DFT results

At the r2SCAN level, Ag₂ScInS₄ (space group I4̄, no. 82) ([001], [100] shear strain component = +3.6%) shows a lowest Γ-point phonon frequency excluding acoustic modes (imaginary reported as negative) of 31.80 1/cm, a relative permittivity εr (electronic contribution, averaged over directions) of 6.014 and a direction-averaged n(0) of 2.452.
At the HSE06 level, LuAu₂Si₂ (space group I4/mmm, no. 139) shows a density of states within about 0.2 eV of the Fermi energy of 0.173 states/eV per atom.
According to HSE06, NaLi₃S₂ (space group P4̄m2, no. 115) has a theoretical lowest direct bandgap of 4.476 eV.
According to B3LYP, BaLa₂ZnS₅ (space group I4/mcm, no. 140) has a theoretical bandgap energy of 2.83 eV.
At the LDA level, Hf2ZrTiN2 (space group Amm2) shows a density of states within about 0.4 eV of the Fermi energy of 0.498 states/eV per atom.
When VGaCo2 (Fm-3m) is measured, the saturation moment per atom is 0.48 μB. According to r2SCAN-L, VGaCo₂ (space group P4/mmm, no. 123) has a net magnetization of 0.50 μB/atom.
According to r2SCAN, MgHg₃SSe₂Te (space group Cm, no. 8) ((100) plane strained biaxially by +2.4%, remaining dimensions unchanged) (remark: without LO-TO splitting) has a highest Γ-point phonon frequency of 296 1/cm.
At the HSE06 level, Ag₂CdSiSSe₃ (space group Cm, no. 8) ((001) plane strained biaxially by +2%, remaining dimensions unchanged) shows a theoretical lowest direct bandgap of 1.472 eV, an energy relative to the unstrained structure of 6.847 meV atom⁻¹ and an avg. in-plane stress (+ = tension) of 2.094 GPa.